DFT results

At the PBEsol, quasi-harmonic to first order level, ErMg (Pm-3m, cubic) shows a mean linear thermal expansion from 300 to 1000 K by PBEsol of 15.4 10⁻⁶/K, a mean linear thermal expansion at 300 K by PBEsol of 14.7 10⁻⁶/K, a mean Grüneisen parameter at 300 K by PBEsol of 1.24 and a thermal pressure coefficient at 300 K by PBEsol of 1.96 MPa/K.

At the r²SCAN level, Ba2ZrGe2O8 (P4bm, tetragonal) shows a net magnetic moment of 0.00 μB/atom.

According to r²SCAN+rVV10, from the optical spectrum, LiAuSn (P63/mmc, hexagonal) has a plasma energy of the free electrons of 6.55 eV.

According to r²SCAN, GeAsP (Pmc21) has a hole mass in the heaviest direction of 1.46 mₑ, a density-of-states mass of the holes of 2.31 mₑ, a holes' distance to the next band at their edge of 0.54 eV, a holes' least distance to the next band, among the states near their edge of 0.03 eV and a limited density-of-states mass of the electrons of 2.55 mₑ.

At the r²SCAN+rVV10 level, K7TaAs4 (Pmn21, orthorhombic) shows a volume of 31.6 Å³/atom. Experiment gives it a volume of 32.23 Å³/atom (diffraction).

At the r²SCAN+rVV10 level, CsAu2Tl (R-3m) shows a volume of 32.3 Å³/atom.

At the PBEsol level, Li2RuSi (I4/mmm) shows a volume of 13.1 Å³/atom.

According to r²SCAN, NbP5O15 (P1) has an electronic permittivity of 2.82, a lowest optical vibration of 67 cm⁻¹, a highest vibration at Γ, with the longitudinal shift of 1387 cm⁻¹ and a polar coupling factor 1/ε∞ − 1/ε0 of 0.227.